Calculations on CrPa2Si2 [Pbam] with r2SCAN yield a cell volume per atom of 19.2 Å³/atom.
With SCAN, we obtain for SiSCl2 [Pna21] a cell volume per atom of 27.1 Å³/atom.
Calculations on rutile-type calcium dichloride with r2SCAN yield a cell volume per atom of 28.5 Å³/atom. When CaCl2 (Pnnm) is measured, the volume is 28.09 Å³/atom (diffraction).
Calculations on GeS4 [P21/c] with r2SCAN+rVV10 yield a cell volume per atom of 26.0 Å³/atom.
With r2SCAN, we obtain for CrBaS2 [P4/nmm] a cell volume per atom of 24.4 Å³/atom.
With r2SCAN, we obtain for RuBi2O6 [P-1] a cell volume per atom of 13.1 Å³/atom.
Calculations on KSr5Ru3Ta2O18 [R3] with r2SCAN yield a cell volume per atom of 12.8 Å³/atom.
Calculations on Ga3CuO6 [R3] with r2SCAN yield a cell volume per atom of 9.6 Å³/atom.
With r2SCAN, we obtain for Zn2Sr2SiN4 [C2/c] a cell volume per atom of 14.0 Å³/atom.
Calculations on Y2NiSiO6 [P21/c] with r2SCAN+U yield a cell volume per atom of 10.4 Å³/atom.
With r2SCAN, we obtain for La2PtO5 [P42/m] a cell volume per atom of 15.5 Å³/atom.
With r2SCAN+rVV10, we obtain for Hg2ZnO3 [Pc] a cell volume per atom of 14.5 Å³/atom.
With r2SCAN+rVV10, we obtain for V2MgSe3 [P-6m2] a cell volume per atom of 18.9 Å³/atom.
Calculations on VO (vanadium(II) oxide) [P63/mmc] with r2SCAN+U yield a cell volume per atom of 10.0 Å³/atom. When VO (Fm-3m) is measured, the volume is 8.74 Å³/atom (diffraction).
With r2SCAN, we obtain for Mn3Ti3N [Fd-3m] a cell volume per atom of 12.9 Å³/atom.
Calculations on NiBBi [P-1] with r2SCAN+rVV10 yield a cell volume per atom of 16.6 Å³/atom.
Calculations on MgBeH4 [Pnma] with r2SCAN yield a cell volume per atom of 9.0 Å³/atom.
With r2SCAN, we obtain for Rh9Zr2Sc5Y4B16 [P6/mmm] a cell volume per atom of 12.7 Å³/atom.
With r2SCAN+U, we obtain for FeV(BO3)2 [P312] a cell volume per atom of 9.2 Å³/atom.
With r2SCAN+rVV10, we obtain for Y2Sc2ZrP3 [Imm2] a cell volume per atom of 20.4 Å³/atom.
Calculations on MoSnAu2S6 [P1] with r2SCAN+rVV10 yield a cell volume per atom of 22.4 Å³/atom.
Calculations on ZrInSbO6 [P21] with r2SCAN+rVV10 yield a cell volume per atom of 12.3 Å³/atom.
With r2SCAN+rVV10, we obtain for Be2Zn2MgTe5 [R3m] a cell volume per atom of 26.8 Å³/atom.
Calculations on HfCrNSe2 [C2/m] with r2SCAN+rVV10 yield a cell volume per atom of 17.4 Å³/atom.
With r2SCAN, we obtain for MoCo [P21/m] a cell volume per atom of 13.4 Å³/atom.
With r2SCAN+rVV10, we obtain for AlNiAsSe [Pmmn] a cell volume per atom of 20.9 Å³/atom.
With r2SCAN, we obtain for CuSrSF [P4/nmm] a cell volume per atom of 16.8 Å³/atom. Experiment gives it a volume of 16.94 Å³/atom (diffraction).
With r2SCAN+rVV10, we obtain for NbSn3Te5 [Amm2] a cell volume per atom of 30.4 Å³/atom.
With r2SCAN, we obtain for Cr16CoBeCd6S32 [P3m1] a cell volume per atom of 18.8 Å³/atom.
Calculations on V3In2Sn5 [Amm2] with r2SCAN yield a cell volume per atom of 22.1 Å³/atom.
Calculations on RbBaBi2MnFe3O10 [Pmm2] with r2SCAN yield a cell volume per atom of 13.4 Å³/atom.
Calculations on Au2SbI [P4/mmm] with r2SCAN+rVV10 yield a cell volume per atom of 28.6 Å³/atom.